Calculations on Ge6 Pb1 Si1 [Amm2] with SevenNet-0 (machine-learned potential) yield a transverse speed of sound in a polycrystal of 1.432 km/s and an elastic Debye temperature of 163.1 K.

With HSE06@PBE, we obtain for the (010) orthorhombic MgSiN2 surface (13.0 Å film) a calculated smallest direct gap of 4.454 eV. In experiments on MgSiN2 (Pna21), the smallest direct gap is 6.35 eV (film, optical transmittance).

Calculations on the (10-10) C2 Mo1 V1 surface [R-3m] (3.5 Å film) with DFT-PBEsol yield a density of states within about 0.2 eV of the Fermi level of 0.771 states/eV per atom.

With DFT-PBEsol, we obtain for ordered Hf0.25Ti0.75N [R-3m] (remark: doubtful: the average over energy may be far from the value at the Fermi level itself, and can even change the other way) a density of states within about 0.4 eV of the Fermi level of 0.381 states/eV per atom.

With r2SCAN+D3(BJ), we obtain for a neutral S vacancy in In3GaSe3S [P3m1] (32-atom cell, from the pure elements) a formation energy of 2.91 eV.

Calculations on an atomically thin sheet of H2 Li1 N1 O3 [P21/c] (2 layers) with rev-vdW-DF2 yield a height between the outermost atoms of 13.03 Å and a mean spacing of the layers of 7.153 Å.

With PET-OMat-S (machine-learned potential), we obtain for zinc-blende Sn0.5Ge0.5 a volume of 30.0 Å³ per atom.

Calculations on the (100) Bi1 Cu1 O1 Se1 surface [P4/nmm] (4.0 Å film) with RPBE yield an ionization potential of 3.78 eV.

With DFT (LDA), we obtain for the point defect I_Se in Se1 Te1 W1 [P-6m2] (1 in 8) (remark: doubtful: it includes the strain energy of another functional's geometry) a substitution energy of 1.11 eV.

With PW91, we obtain for the (0001) Pt2 Si3 surface [P63/mmc] (6.0 Å film) (remark: doubtful) a density of states within about 0.2 eV of the Fermi level of 0.327 states/eV per atom.

Calculations on the (11-20) wurtzite CuCl surface [P63mc] (3.8 Å film) with DFT-PBE yield a mean distance to the nearest neighbour of 2.239 Å, a distance between the film's outermost nuclei of 2.155 Å and a shortest distance between two atoms of 2.239 Å.

Calculations on the point defect N_C (site 6 of 6) in C2 Si1 Ti1 [P3m1] (1 in 18) with MACE-MPA-0 (machine-learned potential) yield a substitution energy of -3.30 eV.

Calculations on C1 N1 Ti2 [Cmmm] with DFT (LDA) (remark: doubtful: it includes the strain energy of another functional's geometry) yield a formation energy of -1.62 eV per atom.

With MACE-MPA-0 (machine-learned potential), we obtain for an atomically thin sheet of ordered W0.5Mo0.5Te2 [Pmn21] (1 layer) (remark: doubtful: it includes the strain energy of another functional's geometry) a formation energy of -0.20 eV per atom.

With DFT-PBE, we obtain for the (010) surface of Ag2Se [Cmcm] (7.8 Å film) a calculated band gap of 1.09 eV. When bulk Ag2Se (orthorhombic, P212121) is measured, the band gap is 0.15 eV.

Calculations on the (0001) surface of hexagonal-diamond Ge [P63/mmc] (13.4 Å film, hydrogen-capped) with RPBE yield a work function of 3.80 eV.

Calculations on a thin (11-20)-oriented layer of Nb1 Si1 Ta1 (about 8 Å thick, with Ge for the outermost Si) with DFT-PBE yield a mean distance to the nearest neighbour of 2.514 Å, a height between the outermost atoms of 7.626 Å and a distance from a replaced site to the nearest atom of the rest of the film of 2.634 Å.

Calculations on L12 AgAu3 [Pm-3m] with DFT (r2SCAN) yield a density of states within about 0.4 eV of the Fermi level of 0.270 states/eV per atom.

Calculations on NaFeAs [P4/nmm] with PET-OMat-S (machine-learned potential) yield a volume of 18.1 Å³ per atom.

With DFT-PBE, we obtain for AlSn7Te8 [I4/mmm] (far pair) a largest spin moment on one atom of 0.000 μB.

With DFT-PBE, we obtain for Al1 As2 In3 P2 [Pm] a density of 4.589 g/cm³, a mean distance to the nearest neighbour of 2.507 Å, a lattice constant a of 6.909 Å, a lattice constant b of 4.204 Å, a lattice constant c of 7.265 Å and a β of the conventional cell of 90.10 °.

With DFT (LDA), we obtain for an atomically thin sheet of C [R-3m] (2 layers) a work function of 4.61 eV. In the lab, C (graphene monolayer, P63/mmc) shows a work function of 4.4 eV (monolayer, UPS).

Calculations on C1 Ge3 Si6 [Cm] with SevenNet-0 (machine-learned potential) yield a bulk modulus of 77 GPa.

Calculations on the (11-20) Ag1 In1 surface [P-6m2] (9.5 Å film) with DFT-PBEsol yield a work function of 4.08 eV.